{"formula": "cubic Mg₃ZrIr₄", "sg": "Im3̄m", "xc": "PBEsol", "lowest optical phonon at the zone centre (negative if imaginary) [cm⁻¹]": 69.66, "electron-phonon coupling constant λ": 0.120, "electrons' mean free path at 300 K [nm]": 31.74}
{"formula": "orthorhombic Mg₂Cd₂ZnSe₅", "sg": "Imm2", "xc": "r2SCAN", "static permittivity": 8}
{"formula": "rhombohedral CaBr₂", "sg": "R3̄m", "xc": "r²SCAN+D3(BJ)", "volume [Å³ per atom]": 32, "measured": "CaBr2 (Pnnm): volume = 32.74 Å³/atom (diffraction)"}
{"formula": "hexagonal W", "sg": "P6/mmm", "xc": "MS2", "volume [Å³ per atom]": 16, "measured": "W (Im-3m): volume = 15.85 Å³/atom (diffraction)"}
{"formula": "D022 VPt₃", "sg": "I4/mmm", "case": "biaxially strained by +3% in the (100) plane", "xc": "r2SCAN", "lowest optical phonon at the zone centre (negative if imaginary) [cm⁻¹]": 94.18}
{"formula": "Ca10MgCd", "sg": "I4/mmm", "xc": "PBEsol", "remark": "without LO-TO splitting", "top optical phonon [cm⁻¹]": 206}
{"formula": "trigonal Zn₆S₃Se₂Te", "sg": "P3m1", "xc": "LDA", "calculated band gap [eV]": 0.2}
{"formula": "tetragonal Mo₃Rh₂Pt", "sg": "P4/mmm", "xc": "SevenNet-0 (machine-learned potential)", "volume [Å³ per atom]": 15}
{"formula": "rhombohedral CaCd₃ZnTe₅", "sg": "R3m", "xc": "r2SCAN", "hole mass (harmonic mean over directions) [m_e]": 0.401}
{"formula": "rhombohedral LaCu₂Al", "sg": "R3̄m", "xc": "vdW-DF2", "volume [Å³ per atom]": 21}
{"formula": "monoclinic InAl₂P₂Sb", "sg": "Cm", "xc": "r2SCAN", "lattice constant a [Å]": 13.60, "lattice constant b [Å]": 4.129, "lattice constant c [Å]": 5.849, "density [g/cm³]": 3.932, "mean distance to the nearest neighbour [Å]": 2.445, "β of the conventional cell [°]": 114.9}
{"formula": "rhombohedral La₂O₃", "sg": "R3̄c", "xc": "r2SCAN", "remark": "without LO-TO splitting", "top optical phonon [cm⁻¹]": 514, "measured": "La2O3 (P-3m1): highest zone-centre phonon = 408 cm⁻¹ (single crystal, Raman spectroscopy)"}
{"formula": "cubic NiAuIn", "sg": "F4̄3m", "xc": "r2SCAN", "volume [Å³ per atom]": 18}
{"formula": "c-Zr3N4", "sg": "I-43d", "case": "+1% biaxial strain in the (110) plane", "xc": "PET-OMat-S (machine-learned potential)", "energy relative to the unstrained cell [meV/atom]": 2.424, "mean in-plane stress, positive in tension [GPa]": 3.403}
{"formula": "tetragonal Ga₃P₂As", "sg": "I4̄m2", "xc": "GFN1-xTB (tight binding)", "volume [Å³ per atom]": 23}
{"formula": "tetragonal Lu₃ScS₄F₄", "sg": "I4mm", "xc": "PBE0+SOC", "transverse speed of sound in a polycrystal [km/s]": 2.774, "elastic Debye temperature [K]": 373.9}